Simulation summary

CdZn6Se7 (R3m) | DFT (r2SCAN) | frequency of the lowest Γ-point optical mode (negative values denote imaginary frequencies) 25.55 cm⁻¹
Al₂SSe₂ (Cc, No. 9), +2% (010) biaxial strain, out-of-plane dimension fixed | DD-r2SCANH | calculated minimum vertical band gap 4.329 eV
InGa2AlP4 (P-42m), +1% biaxial strain in the (001) plane | PET-OMAD-S+D3(BJ) (machine-learned potential) | strain energy Es 1.348 meV per atom | mean in-plane normal stress in the tension-positive convention 1.028 GPa
CNSi₂Zr₄ (P-3m1, No. 164), -0.75% equibiaxial strain in (0001) | MS0 | calculated band gap Eg 0.00 eV
skippenite (Bi₂Se₂Te) (R-3m, No. 166), -1.5% equibiaxial strain in (0001) | DFT-LDA (remark: without LO-TO splitting) | maximum zone-center phonon frequency (no LO-TO splitting) 173 cm⁻¹ [measured: unstrained Bi2Se2Te (rhombohedral tetradymite-type, R-3m): highest zone-centre phonon = 159 cm⁻¹ (300 K, polarised micro-Raman)]
N₄SeSr₈ (F-43m, No. 216) | hybrid DFT (HSE06) | V/N 28.3 A^3/atom
CaLa₂O₆Zr (R3, No. 146) | MACE-MPA-0+D3(BJ) (machine-learned potential) | formation energy from the elements -3.58 eV per atom
GaMgRhTi (F-43m, No. 216) | DFT (PBEsol) | conduction-band effective mass 1.59 m0
MoSSe₃Sn (P3m1, No. 156) | rVV10 | crystallographic density Dx 5.795 g/cc | avg. NN distance rNN 2.649 angstrom | unit-cell edge length a 3.536 angstrom | c-axis lattice parameter 12.80 angstrom | mean bond length between the Mo site and its 6 nearest neighbours 2.568 angstrom
Li3P (Pm-3n) | WC | calculated band gap Eg 1.08 eV
ordered Cs₀.₅K₀.₅BeBr₃ (Cm, No. 8), +0.75% equibiaxial strain in (100) | DFT (r2SCAN) | mean high-frequency relative permittivity 2.738 | long-wavelength index of refraction (isotropic average) 1.655
Li2ClI (I-42d) | DFT-LDA | V/N 24.7 A^3/atom
Ba₂CdO₆W (I4/m, No. 87), at 2 GPa | DFT (PBEsol) | frequency of the lowest Γ-point optical mode (negative values denote imaginary frequencies) 46.27 cm⁻¹
BCuS₂ (I-42d, No. 122), +3% (110) biaxial strain, out-of-plane dimension fixed | DFT (PBEsol) | frequency of the lowest Γ-point optical mode (negative values denote imaginary frequencies) 96.80 cm⁻¹ | mean high-frequency relative permittivity 8.612 | long-wavelength index of refraction (isotropic average) 2.935
AuCLa₂Rh (P4/mmm, No. 123) | DFT (PBEsol) | formation energy from the elements -0.52 eV per atom
LuO₃ (Cmcm, No. 63), -1% equibiaxial strain in (001) | AM05 | electronic density of states near the Fermi level (within about 0.2 eV) 1.082 states/eV per atom